Sr2CaSe3 (space group Cmcm) by HSE06 hybrid DFT => computed smallest direct gap 2.747 eV, hole mass (harmonic mean over directions) 0.387 m_e
trifluorophosphine sulfide (space group Pmn21), P = 2 GPa by vdW-DF-cx => computed smallest direct gap 5.073 eV
epsilon-indium(II) selenide, +3.6% axial strain along [11-20] at fixed cross-section by GW (G0W0 from HSE06) => computed smallest direct gap 1.256 eV [expt.: unstrained InSe (P-6m2): band gap = 1.31 eV (4 K, near-band-edge photoluminescence peak)]
CuGaBr4 (space group I-4) by B1WC => computed smallest direct gap 3.332 eV